First-principles data

Calculations on Ag2GeS3 (space group Cmc2_1) (structure from r2SCAN relaxation) with G0W0 and the Wannier-Mott model, for the lowest exciton, which may be dark or indirect (remark: estimated for the indirect exciton, with the direct one at 1.96 eV, and with the binding by the Wannier–Mott model) yield a theoretical optical bandgap of 1.86 eV. Measurements on it find an optical gap of 2.04 eV (extrapolated as for an indirect gap, at an unstated temperature, by diffuse reflectance, on a polycrystalline sample). Calculations on zincblende GeSi (space group F-43m) with DFT (r2SCAN) (remark: signs depend on the cell's orientation) yield a Pockels tensor component r41 (electronic part) of 0.14 pm/V. Calculations on electrons in Ge4As2Te7 (space group R-3m) with r²SCAN + SOC (remark: The undoped crystal's own electrons and holes change the coefficient by 10 μV/K or more up to 10¹⁹ per cm³ at 300 K, up to 10²⁰ at 600 K and up to 10²⁰ at 900 K, and the second set's often at heavier doping and lower temperature too. Those values, of which some even have their sign reversed, hang on the gap, and on giving electrons and holes the same relaxation time. r2SCAN can close a real gap) yield a S (600 K, doping 1e+18 cm⁻³) of 78 μV/K, a S (600 K, doping 1e+19 cm⁻³) of 21 μV/K and a S (600 K, doping 1e+21 cm⁻³) of -106 μV/K. With r²SCAN+rVV10, we obtain for barium copper silicide (Ba2Cu2Si) (space group R-3m) a Ba 5d PDOS at E_F (states/eV/Ba atom) of 0.41, a Cu 3d PDOS at E_F (states/eV/Cu atom) of 0.060 and a Si 3p PDOS at E_F (states/eV/Si atom) of 0.23. With DFT (r2SCAN), we obtain for intermetallic Pd12PtIn3 (space group P4/mmm) an EFG V_zz (Pt) of -7.70 ×10²¹ V/m² and a platinum electric field gradient (EFG) asymmetry parameter of 0.00. With r²SCAN with HSE06 band edges, we obtain for a missing O atom in two-layer pseudowollastonite (CaSiO3) (frac. coords [0.23, 0.4, 0.39], Wyckoff symbol 8f) (remark: further charges may be stable) a (2+/+) charge transition level above the VBM of 2.42 eV and a (2+/+) charge transition level below the CBM of 4.12 eV. Calculations on intermetallic MnNi5 (space group Amm2) with r²SCAN + SOC yield a Mn orbital moment for magnetization along the b axis of 0.019 Bohr magnetons and an orbital moment of Mn for a-axis magnetisation of 0.015 Bohr magnetons. With r²SCAN with HSE06 band edges, we obtain for the Yb3Ge5/Ge(001) interface an electron Schottky barrier of 0.29 eV. With r²SCAN + SOC, we obtain for chromium iron nitride (Cr2FeN) (space group Cmcm) a magnetocrystalline anisotropy energy per unit volume of 0.57 MJ/m³ and an E_MAE of 0.051 meV per magnetic atom. With DFT (r2SCAN), we obtain for the 197Au Mössbauer spectrum of intermetallic MgMnPdAu (space group F-43m) a Mössbauer quadrupole splitting of gold of -0.33 mm/s, an EFG V_zz (Au) of -3.09 ×10²¹ V/m² and a gold electric field gradient (EFG) asymmetry parameter of 0.33. Calculations on strontium cobalt nitride (SrCoN3) (space group C2/m) (temp. 300 K) with DFT (r2SCAN) yield a median v_g of heat-carrying phonons along the κ_max direction of 2.0 km/s and a median lifetime of the phonons responsible for heat conduction along the easiest heat-flow direction of 6.5 ps. With hybrid DFT (HSE06), we obtain for the N-vacancy pair (N(O)–v(O)) in alpha-quartz SiO2 (remark: N_O–v_O(+2) is lower with its parts further apart; a lower state of N_O–v_O(+2) may be missing; N_O–v_O(+2) may not be converged) an E_bind for (N(O)–v(O))^{2+} formed from N(O)^{0} + v(O)^{2+} (energy cost of separating the pair) of 0.26 eV. Calculations on the single-layer BiOCl/TaSe2 interface with r²SCAN+rVV10 with HSE06 band edges (remark: this method failed a lab check: a barrier's change between two contacts, against spectra) yield an electron Schottky barrier of 0.791 eV. Calculations on the 197Au Mössbauer spectrum of Ca3AuIn2 (space group P4/mmm) with DFT (r2SCAN) yield a Mössbauer quadrupole splitting of gold of -0.30 mm/s, an EFG V_zz (Au) of -2.81 ×10²¹ V/m² and a gold electric field gradient (EFG) asymmetry parameter of 0.00. With HSE06 + SOC, we obtain for electrons in barium strontium telluride (BaSr4Te5) (space group I4/mmm) a maximum power factor divided by relaxation time at 300 K of 7.2 ×10¹⁰ W/(m K² s), a maximum power factor divided by relaxation time at 600 K of 21 ×10¹⁰ W/(m K² s) and a maximum power factor divided by relaxation time at 900 K of 37 ×10¹⁰ W/(m K² s). With DFT (r2SCAN), we obtain for chalcopyrite ZnGeAs2 a polaronic hole mass of 0.24 m0.